Simulation summary

SnHf2 [I4/mmm] was studied in mBEEF, where its cell volume per atom equals 21.0 Å³ per atom. Within r²SCAN, ScY2CuN [P4/mmm] is found to have a cell volume per atom of 19.7 Å³ per atom. V3Ag [Cmmm] was studied in vdW-DF3-opt1, where its cell volume per atom equals 14.0 Å³ per atom. KLiSO4 [I-4] was studied in TM, where its cell volume per atom equals 15.5 Å³ per atom. In experiments on KLiSO4 (P63), the volume is 14.12 Å³/atom (diffraction).